Computed values

Compound  Space group  Case  measured  Method  Remark  Result
ordered Al0.25In0.75N  P-43m  -  -  WC  -  electron effective mass 0.07 mₑ
HgGeO3  R32  -1% biaxial strain in the (0001) plane  -  WC  -  energy relative to the unstrained structure 2.854 meV per atom; average of the two in-plane principal stresses (tension taken as positive) -3.917 GPa
ordered InSe0.5S0.5  P-6m2  (0001) biaxial strain, ε = +1.5%  -  PBE+D3(BJ)  -  lattice parameter a 4.015 angstrom; cell length c 16.30 angstrom; density ρ 4.970 g/cm3; mean nearest-neighbour (NN) spacing 2.611 angstrom; shortest center-to-vertex distance in the S coordination polyhedron 2.567 angstrom; distance from S to its farthest first-shell neighbor 2.567 angstrom
Ag2 Cd1 Sn1  F-43m  -  -  DFT-PBE  -  atomic volume 21.4 Å3/atom
ordered Sc2Se1.5Te1.5  P2/m  -  -  DFT (LDA)  -  atomic volume 25.4 Å3/atom
S1 Se3 Sn6 Te2  P3m1  -  -  DFT-PBEsol  -  theoretical band gap 0.00 eV
tin(IV) oxide (SnO2)  P42/mnm  in the TiO2 lattice  unstrained SnO2 (cassiterite, P42/mnm): static permittivity = 14 (natural mineral grains)  DFT (LDA)  -  static ε_r 12.8
In1 O3 Sc1  R3c  under biaxial strain of -4.5% in the (0001) plane, other dimensions fixed  -  PET-OMAD-S (machine-learned potential)  without LO-TO splitting  maximum zone-center phonon frequency (no LO-TO splitting) 717 1/cm
Zr3HfO8  P-4m2  +2.25% biaxial strain in the (001) plane, other dimensions held  -  HSE06@PBE  -  theoretical E_g (direct) 5.897 eV
C1 F1 Na1 O3 Zn1  P-6m2  under 2 GPa pressure  -  DFT-r2SCAN  doubtful  directionally averaged hole effective mass (harmonic mean) 2.484 mₑ
Ge1 Si1 Ta1 Zr1  Pmm2  (010) biaxial strain, ε = -1%  -  DFT-PBEsol  -  atomic volume 16.8 Å3/atom
Cu1 O4 Sn3  -  isolated sheet, uniaxial strain ε_yy = +6%, y in-plane and ⊥ shortest lattice vector  -  HSE03  -  total magnetic moment per atom 0.12 μ_B/atom
B2 rhodium aluminide  -  -  -  DFT-PBE  -  near-Fermi-level density of states (DOS, window half-width ≈ 0.2 eV) 0.278 states/eV per atom; mean carrier speed at the Fermi energy 5.038 10⁵ m/s; Hill shear modulus 91.18 GPa; Young's modulus (Voigt–Reuss–Hill average) 236.8 GPa; elastic stiffness c11 289.3 GPa; elastic stiffness c12 148.9 GPa
hafnium nitride bromide (HfNBr)  -  isolated sheet  -  DFT (LDA)  -  average two-dimensional elastic modulus E_2D 147.5 N/m
Ga4Sb3P  P-43m  +1% biaxial strain in the (001) plane, other dimensions held  -  DFT-PBEsol  -  theoretical band gap 0.00 eV
NbPt3Se8  P2/m  -  -  PET-OMat-S (machine-learned potential)  doubtful: it includes the strain energy of another functional's geometry  ΔH_f -0.41 eV atom⁻¹
Ge6O  P-31m  at 20 GPa  -  DFT-PBEsol  doubtful: the k-mesh, or the interpolation on it, may be too coarse  near-Fermi-level density of states (DOS, window half-width ≈ 0.2 eV) 0.415 states/eV per atom
ordered Sr0.5Ca0.5ZrO3  P4/mmm  -  -  MACE-MPA-0 (machine-learned potential)  -  atomic volume 14.6 Å3/atom
CsCl-type LiAg  Pm-3m  -  -  WC  -  near-Fermi-level density of states (DOS, window half-width ≈ 0.2 eV) 0.289 states/eV per atom
MgTi2O5  Cmc21  -  MgTi2O5 (Cmcm): volume = 11.37 Å³/atom (diffraction)  DFT-PBE  -  atomic volume 11.7 Å3/atom
Fe1 Hf2 Li1 O6  Pmm2  under 8 GPa pressure  -  PET-OMat-S (machine-learned potential)  -  atomic volume 11.8 Å3/atom
wurtzite InN  P63mc  -  volume = 15.39 Å³/atom (diffraction)  DFT-PBE  -  atomic volume 16.5 Å3/atom
Pb2BiNbO6  Pmm2  -  -  r²SCAN+rVV10  doubtful  directionally averaged hole effective mass (harmonic mean) 1.406 mₑ
ZnHfO3  R3c  -  -  DFT-PBEsol  -  electron effective mass 0.40 mₑ